Simulation summary

At the HSEsol level, an isolated sheet of BiGe2SbS5 (both in-plane lattice constants changed by +2.25%) shows a calculated VBM–CBM gap of 0.81 eV. At the LDA level, NbNiSi (space group F-43m) (-2.25% biaxial strain parallel to (111)) shows a calculated VBM–CBM gap of 0.00 eV. According to PBE+D3(BJ), Td-WSe2 has a calculated VBM–CBM gap of 0.00 eV. Measurements on WSe2 (P63/mmc) find a band gap of 1.2 eV (indirect). According to r2SCAN+D3(BJ), TiZr3O8 (space group Pmm2) has a calculated VBM–CBM gap of 2.97 eV. According to LDA, Ga3AlO6 (space group Cm) (ε_[001] = -2%, uniaxial) has a calculated VBM–CBM gap of 2.70 eV. Experimentally, Al0.5Ga1.5O3 (alloy, monoclinic beta, C2/m) has a band gap of 5.15 eV (film, XPS energy loss onset). According to LDA, an isolated sheet of ZrTiSe2Te2 has a calculated VBM–CBM gap of 0.00 eV. At the PBEsol+D3(BJ) level, high cristobalite (SiO2) ((110) biaxial strain, ε∥ = +2%, ε⊥ = 0) shows a calculated VBM–CBM gap of 5.18 eV. Experiment gives unstrained SiO2 (amorphous, fused silica) a band gap of 9.0 eV (298 K). At the HSE06 level, Ga6PAs3Sb2 (space group Pmm2) shows a calculated VBM–CBM gap of 1.25 eV. According to HSE06@PBE, beta-Li3PO4 (+0.75% biaxial strain parallel to (100)) has a calculated VBM–CBM gap of 7.63 eV. Measurements on unstrained Li3PO4 (γ, Pnma) find a band gap of 8.0 eV (single crystal). At the PBEsol level, MgCd2ZnSe4 (space group I-4) shows a calculated VBM–CBM gap of 1.00 eV. At the PBE+D3(BJ) level, PbHgSeTe (space group P63mc) (+2.4% biaxial strain in the (0001) plane) shows a calculated VBM–CBM gap of 0.37 eV. According to HSE06@PBE, α-cristobalite-like CO2 (ε_[001] = +1.5%, uniaxial) has a calculated VBM–CBM gap of 8.98 eV. At the HSE06@PBE level, rhombohedral BiAlO3 (space group R3c) (-2% biaxial strain parallel to (0001)) shows a calculated VBM–CBM gap of 4.03 eV. At the vdW-DF-C09 level, CdCl2-type CoCl2 (ε_[11-20] = +0.8%, uniaxial) shows a calculated VBM–CBM gap of 0.00 eV. In experiments on unstrained CoCl2 (R-3m), the optical gap is 3.35 eV (single crystal, charge-transfer absorption edge). According to PW91, diamond cubic Si has a calculated VBM–CBM gap of 0.63 eV. Experiment gives it a band gap of 1.1 eV (diamond cubic). According to PW91, cubic HfO2 (space group Fm-3m) has a calculated VBM–CBM gap of 3.80 eV. In the lab, HfO2 (phase not stated) shows a band gap of 6.0 eV. According to PBEsol, CsW2P2 (space group I4/mmm) has a calculated VBM–CBM gap of 0.00 eV. According to LDA, vacancy-ordered double perovskite K2SnBr6 (space group Fm-3m) has a calculated VBM–CBM gap of 0.89 eV. According to HSE06@PBE, Ag2WO4 (space group Fd-3m) has a calculated VBM–CBM gap of 3.23 eV. Experimentally, it has a band gap of 3.21 eV (powder, diffuse reflectance). According to GW (G0W0@PBEsol), argutite (GeO2) (ε_[001] = -1.5%, uniaxial) has a calculated VBM–CBM gap of 3.88 eV. In the lab, unstrained GeO2 (rutile, P42/mnm) shows a band gap of 4.68 eV. At the PBEsol+U level, Pb2SnTiO6 (space group Fm-3m) (-0.75% biaxial strain parallel to (001)) shows a calculated VBM–CBM gap of 2.53 eV. At the PBEsol level, In5PAs2Sb2 (space group R3m) shows a calculated VBM–CBM gap of 0.00 eV. At the PW91 level, Li2PbSb2O7 (space group I4/mmm) shows a calculated VBM–CBM gap of 0.31 eV. According to PBEsol, Sc2Si2O7 (space group C2/m) (keeping the Er2Si2O7 lattice) has a calculated VBM–CBM gap of 3.73 eV. According to PBE0@PBE, Al3PAs2 (space group P63mc) has a calculated VBM–CBM gap of 3.00 eV. According to PBE0@PBE, WMoS3Se (space group P3m1) (+2% biaxial strain parallel to (0001)) has a calculated VBM–CBM gap of 1.70 eV. At the PBEsol level, In2GaP3 (space group I-4m2) shows a calculated VBM–CBM gap of 0.76 eV. According to HSE03, WAlCrN3 (space group R32) (remark: doubtful: the k-points may have missed a band edge, or a crossing of bands) has a calculated VBM–CBM gap of 0.94 eV. According to r2SCAN, Pt2ZnCoO4 (space group P2/m) has a calculated VBM–CBM gap of 0.00 eV. According to r2SCAN, WZ AlAs (-1.5% biaxial strain parallel to (0001)) has a calculated VBM–CBM gap of 2.00 eV. Experiment gives unstrained AlAs (cubic, F-43m) a band gap of 2.16 eV (indirect). According to GW (G0W0@PBE), Ge3SiO8 (space group P2/m) ((100) biaxial strain, ε∥ = +2%, ε⊥ = 0) has a calculated VBM–CBM gap of 3.86 eV. At the HSE06 level, zinc-blende AlP shows a calculated VBM–CBM gap of 2.35 eV. In the lab, AlP (F-43m) shows a band gap of 2.43 eV.